DFT results

monoclinic PbCu2O2 (No. 15) was studied in LDA, where its energy of formation equals -0.83 eV/atom.

trigonal (NH4)6Sb4(SO4)3F12 (No. 143) was studied in BLYP (remark: it relaxed far from the starting structure), where its electronic permittivity equals 2.44.

cubic HoRh (No. 221) was studied in PBE+D3 (remark: 4f moments left out), where its spin moment of Rh equals 0.00 μB.

Within r2SCANh, hexagonal ScOs2 (No. 194) is found to have a spin moment of Os of 0.23 μB.

Within HSE06, AgTaO3 (R3c) (on the r2SCAN structure) is found to have a theoretical band gap of 3.41 eV.

Within revPBE+D3, RbTiO(AsO4) (Pna21) is found to have a lattice constant a of 13.354 Å, a lattice constant b of 6.753 Å and a lattice constant c of 10.770 Å. Measurements on RbTiO(AsO4) (Pna21) find a = 13.26, b = 6.677, c = 10.766 Å (295 K, diffraction, on the paper's own axes).

hedenbergite (CaFeSi2O6) was studied in PBE, where its lattice constant a equals 10.036 Å, its lattice constant b equals 8.988 Å, its lattice constant c equals 5.251 Å and its cell angle β equals 104.16 degrees. Experiment gives CaFeSi2O6 (C2/c) a = 9.845, b = 9.029, c = 5.245 Å (single crystal, 298 K, single-crystal X-ray diffraction, on the paper's own axes).

Within PBE0, trigonal MnBr2 (manganous bromide) (No. 164) is found to have a theoretical band gap of 5.48 eV. As measured, MnBr2 (P-3m1) has a band gap of 5.1 eV (film, 2 layers, 1.7 K, scanning tunnelling spectroscopy).

Within vdW-DF-cx, Pd2Ga (Pnma) is found to have an energy of formation of -0.65 eV/atom. When it is measured, the formation enthalpy is -193.2 kJ/mol (powder, direct synthesis calorimetry).

hexagonal Bi3(TeO6)(BO3) (No. 173) was studied in LAK, where its volume equals 14.5 Å³/atom. In experiments on it, the volume is 13.97 Å³/atom (293 K, diffraction).

rock salt sodium fluoride (No. 225) was studied in PET-MAD, Reuss's bound at 300 K, on a structure that the potential relaxed and DFT didn't, where its bulk modulus equals 46 GPa. When NaF (Fm-3m) is measured, the bulk modulus is 48.5 GPa.

Within HSE06, corrected for spin-orbit coupling, half-Heusler HfPtSn is found to have an energy of formation of -1.16 eV/atom.

daubréelite (iron thiochromite) was studied in PBE+D3 (remark: D3 may have made this false), where its lattice constant a equals 9.899 Å. Experimentally, it has a = 9.97 Å (spinel).

cubic barium metastannate (No. 221) was studied in r2SCANh, where its electronic permittivity equals 4.10. Experimentally, BaSnO3 (Pm-3m) has an electronic permittivity of 4.3 (cubic perovskite, single crystal, 300 K, spectroscopic ellipsometry).

double perovskite Sr2YbNbO6 was studied in r2SCAN0, where its lattice constant a equals 5.759 Å, its lattice constant b equals 5.810 Å, its lattice constant c equals 9.971 Å and its cell angle β equals 125.09 degrees. In experiments on Sr2YbNbO6 (P21/c), a = 5.79, b = 5.817 Å (295 K, neutron powder diffraction, on the paper's own axes).

thortveitite-type dimanganese diphosphate was studied in HSEsol (remark: of the electrons alone, at long wavelengths), where its refractive index equals 1.71 and its birefringence equals 0.0252. Measurements on it find a refractive index of 1.695 (at 589 nm).

hexagonal Ti2InC (No. 194) was studied in PET-OMAD, Reuss's bound at 300 K, on a structure that the potential relaxed and DFT didn't, where its bulk modulus equals 124 GPa. As measured, it has a bulk modulus of 148 GPa (211 MAX phase, hexagonal, powder, 300 K, high-pressure synchrotron XRD in DAC).

Within optB86b-vdW, orthorhombic CaTaO2N (calcium tantalum oxynitride) (No. 26) is found to have an energy of formation of -2.61 eV/atom.

Within RPBE, monoclinic K3YF6 (potassium hexafluoroyttrate) (No. 14) is found to have an energy of formation of -3.27 eV/atom.

cubic ZnS2 (zinc disulfide) (No. 205) was studied in vdW-DF3-opt2, where its lattice constant a equals 5.944 Å. Experimentally, it has a = 5.954 Å.

LiOH (P4/nmm) was studied in PBEsol, where its volume equals 8.8 Å³/atom. Measurements on it find a volume of 9.08 Å³/atom (diffraction).

Within r2SCAN, fluorite-type plumbous fluoride is found to have an isotropic shear modulus of 24.6 GPa, an isotropic Young's modulus of 66.6 GPa, an elastic constant C12 of 59.0 GPa and an elastic constant C13 of 59.0 GPa. When PbF2 (Fm-3m) is measured, the shear modulus is 22.97 GPa (fluorite, single crystal, 300 K, Hill average of single-crystal constants, ultrasonic pulse), the Young's modulus is 60.6 GPa (β) and the C12 is 46.63 GPa (cubic, single crystal, 298 K).

Within rVV10, monoclinic RhSi (rhodium monosilicide) (No. 14) is found to have a volume of 13.8 Å³/atom. As measured, RhSi (P21/c) has a volume of 13.04 Å³/atom (diffraction).

Within r2SCANh, CeOs4P12 (Im-3) is found to have a theoretical band gap of 0.27 eV. Measurements on it find an optical gap of 0.3 eV (filled skutterudite, optical).

Within RPBE, cubic Mn3Si (trimanganese silicide) (No. 225) is found to have a net moment of 0.25 μB/atom.

Within r2SCAN+D4, rhombohedral Tl2O (dithallium oxide) (No. 166) is found to have an energy of formation of -0.68 eV/atom. As measured, it has a formation enthalpy of -167 kJ/mol (298 K, Kubaschewski thermochemical tables).

alpha-diplatinum silicide was studied in r2SCAN, where its volume equals 15.5 Å³/atom. Experiment gives Pt2Si (I4/mmm) a volume of 15.49 Å³/atom (diffraction).

Within PBE, C15 ZrZn2 (No. 227) is found to have a longitudinal speed of sound of 5.07 km/s, a transverse speed of sound of 2.91 km/s and a Debye temperature of 375 K. Measurements on it find a Debye temperature of 327 K (cubic Laves phase, MgCu2 type, polycrystal, calorimetric, at 0 K, zero field).

Within r2SCAN, grossular (Ca3Al2Si3O12) (r2SCAN-D4 optimized structure) (remark: of the electrons alone, at long wavelengths) is found to have a refractive index of 1.75 and a birefringence of 0.000. In the lab, it shows a refractive index of 1.735 (grossular garnet, natural mineral).

cubic MnV2O4 was studied in LDA, where its spin moment of Mn equals 3.53 μB and its spin moment of V equals 0.43 μB. As measured, it has an ordered moment of 4.2 μB (for Mn, roughly, at 5 K, by neutron diffraction, on a powder) and an ordered moment of 1.3 μB (for V, roughly, at 5 K, by neutron diffraction, on a powder).

Within optB86b-vdW, kyawthuite (bismuth antimonate) is found to have an energy of formation of -1.49 eV/atom.

half-Heusler HfCoSb (F-43m) was studied in r2SCAN+D4, where its lattice constant a equals 6.015 Å. As measured, it has a = 6.04 Å.